Task: estimate the DFT-PBEsol result for MgCd₂CuS₄ (space group P3m1).
Answer: calculated band gap Eg 0.00 eV

Q: What does MACE-MPA-0 (machine-learned potential) give for Li2NiAs2 (space group Cmcm)?
A: The minimum optical phonon frequency ω_min at the Γ point (imaginary modes negative) is 61.38 1/cm.

Task: estimate the PET-OMAD-S (machine-learned potential) result for a two-dimensional (2D) nanosheet of GeBiSbS₄ (in-plane εxx = εyy = +0.8%).
Answer: E(ε) − E(0) 0.796 meV per atom and average in-plane stress σ2D (+ tensile, − compressive) 0.881 N/m

Experiment gives BaTiO3 (Pm-3m) a band gap of 3.41 eV (thermal gap from high-temperature equilibrium conductivity (above 600 C), conductivity minimum vs PO2).
Task: estimate the DFT-PBEsol result for cubic BaTiO₃.
Answer: calculated minimum direct band gap 1.913 eV

Experiment gives GeO2 (phase not stated) a formation enthalpy of -551 kJ/mol (298 K).
Q: What does PBEsol+D3(BJ) give for GeO₂ (space group R32)?
A: The E_f is -1.56 eV per atom.

Q: What does rVV10 give for ZrPtSi (space group F4̄3m)?
A: The E_f is -0.93 eV per atom.

As measured, CuScO2 (phase not stated) has an optical gap of 3.3 eV.
Task: estimate the DFT-PBEsol result for 2H-CuScO₂ (space group P6₃/mmc).
Answer: calculated band gap Eg 2.34 eV

Q: What does rev-vdW-DF2 give for h-BN (-1.5% isotropic strain within the (0001) plane)?
A: The lattice strain Δd/d0 of the (0001) planes is -0.307 %.

Experiment gives Li2AgSn (F-43m) a volume of 17.58 Å³/atom (diffraction).
Q: What does DFT-PBEsol give for Li₂AgSn (space group F4̄3m)?
A: The average volume per atom is 17.0 Å³ per atom.

Task: estimate the PET-MAD-S 1.6+D3(BJ) (machine-learned potential) result for AlGa3O6 (space group Cm) (+0.75% biaxial strain in the (001) plane).
Answer: average volume per atom 10.2 Å³ per atom

Task: estimate the MACE-MPA-0 (machine-learned potential) result for FeB-type TiSi (space group Pnma) (uniaxially strained by +2% along [001], zero transverse strain).
Answer: E(ε) − E(0) 4.827 meV per atom and uniaxial tensile stress (negative in compression) 5.172 GPa

Q: What does MACE-MPA-0 (machine-learned potential) give for HfSiCSn (space group Pmm2)?
A: The average volume per atom is 17.9 Å³ per atom.

Task: estimate the DFT-PBE result for Pb₆SSe₂Te₃ (space group C2).
Answer: a-axis length 7.774 Å, lattice parameter b 13.61 Å, unit cell dimension c 7.782 Å, D_calc 7.777 g/cm^3, mean nearest-neighbor separation 3.025 Å and interaxial angle β in the conventional cell 109.7 deg

Q: What does PET-OMat-S (machine-learned potential) give for HfSi3C3Sn (space group Cm)?
A: The bulk modulus B0 is 96 GPa.

Task: estimate the DFT-PBEsol result for hexagonal close-packed Ir.
Answer: minimum optical phonon frequency ω_min at the Γ point (imaginary modes negative) 126.5 1/cm

Q: What does DFT (r2SCAN) give for AgInTe₂ (space group P4/mmm)?
A: The DOS within ~0.2 eV of EF is 0.456 states/eV per atom and the mean Fermi speed is 7.521 10⁵ m/s.